| formula | symmetry | system | functional | remark | result | lab value |
|---|---|---|---|---|---|---|
| Mg3BN3 | P4/mmm | - | r2SCAN | - | min. optical phonon freq. at Γ (imag. as negative) 152.3 cm⁻¹; direction-averaged lattice contribution to the thermal conductivity at 300 K 17.38 W m-1 K-1; phonon thermal conductivity κ_ph in the plane normal to c at 300 K 19.45 W m-1 K-1; lattice thermal conductivity κ_L along c at 300 K 13.22 W m-1 K-1; average lattice thermal conductivity of the isotopically pure crystal at 300 K 17.91 W m-1 K-1 | - |
| Sc3Pd2Mg | P4/mmm | on the lattice of Sc3Pd2Zn | LDA | doubtful: the average over energy may be far from the value at the Fermi level itself, and can even change the other way | N(E) within ~0.2 eV of E_F 0.730 states/eV per atom | - |
| Ba3SrTa2O9 | P63/m | - | MACE-MPA-0 (machine-learned potential) | - | enthalpy of formation -3.15 eV atom⁻¹ | - |
| Sr2RuGa | R3m | at a pressure of 4.5 GPa | r2SCAN | without LO-TO splitting | ω_max(Γ) 272 cm⁻¹ | - |
| Rb4ClBr3 | Pm-3m | +2.4% [110] uniaxial strain, lateral dimensions fixed | BEEF-vdW | - | strain energy E_s 1.308 meV atom⁻¹; σ (uniaxial, tension positive) 0.471 GPa | - |
| Zn2SSe | P-4m2 | +2.4% (001) biaxial strain | LAK | - | strain energy E_s 4.976 meV atom⁻¹; direction-averaged in-plane stress σ_ip (positive for tension) 1.713 GPa | - |
| Mg2AlGa3O8 | R-3m | - | HSE06 | - | conduction-band effective mass 0.32 m₀ | - |
| Ta3MoSi2 | Fmm2 | - | LDA | doubtful: it includes the strain energy of another functional's geometry | enthalpy of formation -0.50 eV atom⁻¹ | - |
| LaAgAuSi2 | F222 | - | LDA | - | N(E) within ~0.4 eV of E_F 0.266 states/eV per atom | - |
| CsIBr2 | R-3m | - | PBEsol+D4 | - | min. optical phonon freq. at Γ (imag. as negative) 44.50 cm⁻¹; direction-averaged optical dielectric constant 4.166; long-wavelength index of refraction (isotropic average) 2.041; signed birefringence (n_ε − n_ω) 0.639 | - |
| LiNi | R-3m | - | vdW-DF-C09 | doubtful: the average over energy may be far from the value at the Fermi level itself, and can even change the other way | N(E) within ~0.2 eV of E_F 0.950 states/eV per atom | - |
| Li5InO4 | C2/m | - | LDA (VWN) | - | calculated VBM–CBM gap 1.89 eV | - |
| rutile VO2 | P42/mnm | [110] axis strained uniaxially by +2% | LDA | - | total magnetic moment per atom 0.30 μB per atom | - |
| PdNiIn2 | Fm-3m | - | PBEsol | - | N(E) within ~0.2 eV of E_F 0.392 states/eV per atom; Fermi velocity averaged over the Fermi surface 8.824 10⁵ m/s; Hill-averaged shear modulus G_H 34.20 GPa; VRH Young's modulus 94.76 GPa; elastic stiffness constant C11 158.1 GPa; elastic stiffness constant C12 127.8 GPa | - |
| rock salt HfN | Fm-3m | +2.4% [111] uniaxial strain, lateral dimensions fixed | r2SCAN | - | N(E) within ~0.2 eV of E_F 0.303 states/eV per atom; Fermi velocity averaged over the Fermi surface 10.78 10⁵ m/s; strain energy E_s 9.216 meV atom⁻¹; σ (uniaxial, tension positive) 10.29 GPa | - |
| MgZnO2 | Pmn21 | -0.8% (001) biaxial strain | optPBE-vdW | - | calculated smallest valence-to-conduction band gap at the same k-point 1.841 eV | MgZnO2 (alloy, P63mc): band gap 4.5 eV (film) |
| B5P2AsSb2 | C2 | - | r2SCAN | - | enthalpy of formation -0.03 eV atom⁻¹ | - |
| CaLaZn3In | P3m1 | at the lattice parameters of BaLaZn3In | PBEsol+SOC | - | N(E) within ~0.2 eV of E_F 0.712 states/eV per atom | - |
| h-BN | P63/mmc | - | RS-DDH | - | calculated smallest valence-to-conduction band gap at the same k-point 6.823 eV | BN (hexagonal (layered), P63/mmc): smallest direct gap 6.42 eV (film, 300 K, photocurrent excitation spectroscopy) |
| K2GaO2F | P-3m1 | - | PET-OMat-S (machine-learned potential) | - | Hill-averaged shear modulus G_H 31.01 GPa; VRH Young's modulus 82.04 GPa; elastic stiffness constant C11 109.6 GPa; elastic stiffness constant C12 76.16 GPa; elastic stiffness constant C13 39.38 GPa; elastic stiffness constant C33 166.5 GPa | - |
| LaY3Sb2Se2 | Pm | - | PBEsol | - | incompressibility 72 GPa | - |
| wurtzite-derived Mg2PN3 | - | +1% (100) biaxial strain | DD-RSH-CAM | - | calculated VBM–CBM gap 5.95 eV | unstrained Mg2PN3 (Cmc21): band gap 5.0 eV (powder, diffuse reflectance) |
| TaCu2Al | Fm-3m | - | r2SCAN+SOC | doubtful | N(E) within ~0.2 eV of E_F 0.469 states/eV per atom | - |
| GeBi2S4 | R-3m | at 1.5 GPa | r2SCAN+rVV10 | without LO-TO splitting | ω_max(Γ) 284 cm⁻¹ | - |
| ZrMoZn4 | F-43m | - | PBEsol+DMFT | - | calculated VBM–CBM gap 0.00 eV | - |
| MgZn3SeTe3 | R3m | - | PBEsol | - | incompressibility 49 GPa | - |
| rhombohedral KNbO3 | - | - | BLYP | - | calculated smallest valence-to-conduction band gap at the same k-point 3.212 eV | - |
| Al2CTe | I-42d | - | HSE06 | - | calculated smallest valence-to-conduction band gap at the same k-point 1.407 eV | - |
| MgPt6Pd | Fm-3m | - | LDA | doubtful | N(E) within ~0.2 eV of E_F 0.974 states/eV per atom | - |
| GaAlNP | P3m1 | - | PBEsol | - | min. optical phonon freq. at Γ (imag. as negative) 109.3 cm⁻¹ | - |
| Ti4WCu3 | P4/mmm | - | EAM (force field) | - | V/N 15.3 Å^3/atom | - |
| YTiB4 | P6/mmm | - | r2SCAN | - | enthalpy of formation -0.86 eV atom⁻¹ | - |